Simulation summary

According to vdW-DF-C09, the (010) surface of brannerite-type CdV2O6 [C2/m] (7.1 Å film) has a calculated band gap of 2.29 eV.
According to HSE06@PBE, monoclinic InSe has a calculated band gap of 1.09 eV. Experimentally, InSe (R3m) has a band gap of 1.35 eV (at an unstated temperature, from exciton peaks in transmission).
According to DFT-PBEsol, tetragonal CsAuI3 [I4/mmm] (remark: doubtful: the gap is so narrow that the bands may be crossed or inverted) has a calculated band gap of 0.05 eV. In the lab, it shows a band gap of 1.06 eV (powder, optical absorption edge).
According to DFT-PBEsol, the (001) surface of rutile HfO2 [P42/mnm] (8.0 Å film) has a calculated band gap of 3.19 eV. When bulk HfO2 (monoclinic, P21/c) is measured, the band gap is 5.7 eV.
According to HSEsol, a sheet of rhombohedral PtSnMoSe6 [R3] (1 layer) has a calculated band gap of 0.74 eV.
At the DFT (LDA) level, the (10-10) surface plane of 4H-Ge (6.9 Å film, hydrogen-capped) shows a calculated band gap of 0.99 eV.
According to HSE03, cuprite Cu2O has a calculated band gap of 1.79 eV. As measured, it has a band gap of 2.1 eV (direct).
At the HSE06@PBE level, tetragonal BaCdSbF [P4/nmm] shows a calculated band gap of 0.84 eV.
According to DFT-r2SCAN, the (111) surface of L12 Pt3Zn [Pm-3m] (8.9 Å film) has a calculated band gap of 0.00 eV.
According to r²SCAN+rVV10, a sheet of trigonal HfSSe [P3m1] (2 layers) has a calculated band gap of 0.93 eV.
According to HSE06@PBE, the (110) surface plane of orthorhombic SnSeS [Imma] (8.0 Å film) has a calculated band gap of 1.47 eV. When SnSeS (alloy, P-3m1) is measured, the band gap is 1.59 eV (nanostructure, diffuse reflectance).
According to GLLB-SC, TlI [Cmcm] has a calculated band gap of 3.46 eV. As measured, it has a band gap of 2.8 eV.
According to DFT-PBEsol, orthorhombic Mn3Pd2Au [Cmmm] has a calculated band gap of 0.00 eV.
At the DFT-PBE level, monoclinic ordered In0.5Ga0.25Al0.25Sb0.25As0.75 [Cm] shows a calculated band gap of 0.00 eV.
According to HSE06@PBE, the (11-20) surface plane of wurtzite AlSb (4.4 Å film) has a calculated band gap of 2.15 eV. In experiments on bulk AlSb (zincblende, F-43m), the band gap is 1.58 eV (300 K).
At the DFT-PBE level, monoclinic ordered CrTa0.5Nb0.5Se4 [Pm] shows a calculated band gap of 0.00 eV.